{"compound": "ZrIBr2", "space_group": "Amm2, #38", "method": "HSE06+D3(BJ)", "calculated widest band gap in the vicinity of the Fermi level [eV]": 1.060, "calculated HOMO-LUMO gap [eV]": 0.862}
{"compound": "chalcopyrite CuAlS2", "space_group": "I-42d", "system": "Te substituting for S, 1 in 16", "method": "mBJ", "calculated widest band gap in the vicinity of the Fermi level [eV]": 2.230, "calculated HOMO-LUMO gap [eV]": 2.230, "expt.": "undoped CuAlS2 (chalcopyrite, I-42d): band gap 3.49 eV (300 K, direct, electroreflectance)"}
{"compound": "Sr3Sn2O7", "space_group": "Cmcm, #63", "system": "calcium dopant on a strontium site (8-fold site), 1 in 6", "method": "HSE06", "calculated widest band gap in the vicinity of the Fermi level [eV]": 4.086, "calculated HOMO-LUMO gap [eV]": 4.086}
{"compound": "ZrSnS4", "space_group": "P21", "method": "SG4", "calculated widest band gap in the vicinity of the Fermi level [eV]": 0.823, "calculated HOMO-LUMO gap [eV]": 0.823}
{"compound": "Cu2ZnSnS4", "space_group": "Pmn21, #31", "system": "indium dopant on a tin site, 1 in 4", "method": "HSE06", "remark": "doubtful", "calculated widest band gap in the vicinity of the Fermi level [eV]": 1.246}
{"compound": "ordered Ge0.3125Si0.6875", "space_group": "Cm, #8", "method": "HSE06", "calculated widest band gap in the vicinity of the Fermi level [eV]": 1.097, "calculated HOMO-LUMO gap [eV]": 1.097}
{"compound": "La6MoO12", "space_group": "R-3", "method": "HSE06", "calculated widest band gap in the vicinity of the Fermi level [eV]": 3.919, "calculated HOMO-LUMO gap [eV]": 3.919}
{"compound": "Ba2AlNbO6", "space_group": "Fm-3m, #225", "method": "r2SCAN+D3(BJ)-ATM", "calculated widest band gap in the vicinity of the Fermi level [eV]": 3.490, "calculated HOMO-LUMO gap [eV]": 3.490}
{"compound": "rhombohedral beta-CuCNS", "system": "tin dopant on a copper site, 1 in 8", "method": "PBEsol", "calculated widest band gap in the vicinity of the Fermi level [eV]": 1.363, "calculated HOMO-LUMO gap [eV]": 0.000, "expt.": "undoped CuCNS (beta, hexagonal (rhombohedral), R3m): band gap 3.6 eV (powder, UV-visible absorption)"}
{"compound": "Sr2Cu2HfSe5", "space_group": "C2/m, #12", "system": "cobalt dopant on a copper site, 16.7% Co", "method": "r2SCANh", "calculated widest band gap in the vicinity of the Fermi level [eV]": 0.735, "calculated HOMO-LUMO gap [eV]": 0.735, "total spin moment ms of the cell [μB]": 2, "maximum spin magnetic moment on a single atom [μB]": 1.967}
{"compound": "VAl4O7", "space_group": "Cmcm, #63", "system": "neutral oxygen vacancy (site 3 of 3), 24-atom cell", "method": "r2SCAN0", "calculated widest band gap in the vicinity of the Fermi level [eV]": 4.219, "calculated HOMO-LUMO gap [eV]": 4.219, "total spin moment ms of the cell [μB]": 6, "maximum spin magnetic moment on a single atom [μB]": 2.475}
{"compound": "Ga2Al2NP3", "space_group": "P1, #1", "system": "neutral gallium vacancy (next to 1 N), 32-atom cell", "method": "HSE06", "calculated widest band gap in the vicinity of the Fermi level [eV]": 0.429, "calculated HOMO-LUMO gap [eV]": 0.000}
{"compound": "MnCrF5", "space_group": "C2/c, #15", "method": "LC-ωPBE", "calculated widest band gap in the vicinity of the Fermi level [eV]": 9.464, "calculated HOMO-LUMO gap [eV]": 9.464, "maximum spin magnetic moment on a single atom [μB]": 4.398}
{"compound": "NaHSe", "space_group": "Ama2, #40", "method": "HSE06", "calculated widest band gap in the vicinity of the Fermi level [eV]": 3.731, "calculated HOMO-LUMO gap [eV]": 3.731}
{"compound": "RbMgBiCl6", "space_group": "P312, #149", "system": "neutral argon interstitial, 27-atom cell", "method": "HSE06+SOC", "calculated widest band gap in the vicinity of the Fermi level [eV]": 3.946, "calculated HOMO-LUMO gap [eV]": 3.946}
{"compound": "CdZn5Se3Te3", "space_group": "Cm", "system": "S substituting for Se (site 2 of 3), 1 in 9", "method": "SG4", "calculated widest band gap in the vicinity of the Fermi level [eV]": 0.953, "calculated HOMO-LUMO gap [eV]": 0.953}
{"compound": "Lu2O2Se", "space_group": "P63/mmc", "system": "neutral Lu interstitial, 30-atom cell", "method": "HSE06", "calculated widest band gap in the vicinity of the Fermi level [eV]": 1.553, "calculated HOMO-LUMO gap [eV]": 0.000, "total spin moment ms of the cell [μB]": 1, "maximum spin magnetic moment on a single atom [μB]": 0.025}
{"compound": "wolframite-type NiMoO4", "space_group": "P2/c", "method": "HSE06", "remark": "not the ground state", "calculated widest band gap in the vicinity of the Fermi level [eV]": 3.101, "calculated HOMO-LUMO gap [eV]": 3.101, "maximum spin magnetic moment on a single atom [μB]": 1.746, "expt.": "band gap 1.7 eV (polycrystal, 295 K, optical reflectance edge); NiMoO4 (C2/m): ordered moment 1.45 μB (for Ni, 1.5 K, neutron powder diffraction)"}
{"compound": "Li2BaSiTe4", "space_group": "I-42m, #121", "method": "HSE06", "calculated widest band gap in the vicinity of the Fermi level [eV]": 1.421, "calculated HOMO-LUMO gap [eV]": 1.421}
{"compound": "In2GaPAs2", "space_group": "Pm", "system": "neutral In-on-Ga antisite (next to 3 As and 1 P), 24-atom cell", "method": "HSE06", "calculated widest band gap in the vicinity of the Fermi level [eV]": 0.745, "calculated HOMO-LUMO gap [eV]": 0.745}
{"compound": "CsCoC4O4", "space_group": "I-4, #82", "system": "chlorine dopant on an oxygen site, 1 in 16", "method": "HSE06", "calculated widest band gap in the vicinity of the Fermi level [eV]": 2.350, "calculated HOMO-LUMO gap [eV]": 2.350, "total spin moment ms of the cell [μB]": 1, "maximum spin magnetic moment on a single atom [μB]": 0.414}
{"compound": "tetragonal ZrO2", "system": "sodium dopant on a zirconium site, 1 in 8", "method": "r²SCAN", "calculated widest band gap in the vicinity of the Fermi level [eV]": 3.820, "calculated HOMO-LUMO gap [eV]": 0.000, "expt.": "undoped ZrO2 (tetragonal, P42/nmc): band gap 5.8 eV"}
{"compound": "ordered Hf0.6Ti0.4S2", "system": "selenium dopant on a sulfur site (site 3 of 5) in a sheet, 1 in 20", "method": "N12", "calculated widest band gap in the vicinity of the Fermi level [eV]": 0.616, "calculated HOMO-LUMO gap [eV]": 0.616}
{"compound": "K5F4Cl", "space_group": "R-3m", "system": "Ca substituting for K (site 2 of 3), 1 in 15", "method": "r2SCAN+SOC", "calculated widest band gap in the vicinity of the Fermi level [eV]": 5.322, "calculated HOMO-LUMO gap [eV]": 0.000}